r2SCAN+rVV10 gives Hf4ZrSe8Te2 in P3m1, no. 156 (at 6 GPa) an a-axis lattice constant of 3.690 Å, a cell length c of 29.60 Å, a density of 8.050 g/cm3, a mean nearest-neighbour (NN) spacing of 2.660 Å, a shortest center-to-vertex distance in the Hf coordination polyhedron of 2.613 Å and a largest Hf–ligand distance in the first coordination shell of 2.834 Å.
PBEsol predicts that PbSi4C4Sn in Cm, no. 8 has an a-axis lattice constant of 11.28 Å, a unit-cell parameter b of 3.241 Å, a cell length c of 8.367 Å, a density of 5.933 g/cm3, a mean nearest-neighbour (NN) spacing of 2.008 Å and a conventional-cell β of 117.1 deg.
In the lab, Zr3AlN (Cmcm) shows a = 3.369, b = 11.498, c = 8.982 Å (single crystal, single-crystal X-ray diffraction, on the paper's own axes). r²SCAN predicts that Zr3AlN in Cmcm (+1% uniaxial strain along [010]) has an a-axis lattice constant of 3.364 Å, a unit-cell parameter b of 11.66 Å, a cell length c of 8.963 Å, a density of 5.943 g/cm3, a mean nearest-neighbour (NN) spacing of 2.398 Å and a shortest center-to-vertex distance in the N coordination polyhedron of 2.267 Å.
rev-vdW-DF2 predicts that Mo4S3SeTe4 in P3m1, no. 156 has an a-axis lattice constant of 3.359 Å, a cell length c of 26.57 Å, a density of 6.840 g/cm3, a mean nearest-neighbour (NN) spacing of 2.589 Å, a shortest center-to-vertex distance in the Mo coordination polyhedron of 2.449 Å and a largest Mo–ligand distance in the first coordination shell of 2.708 Å.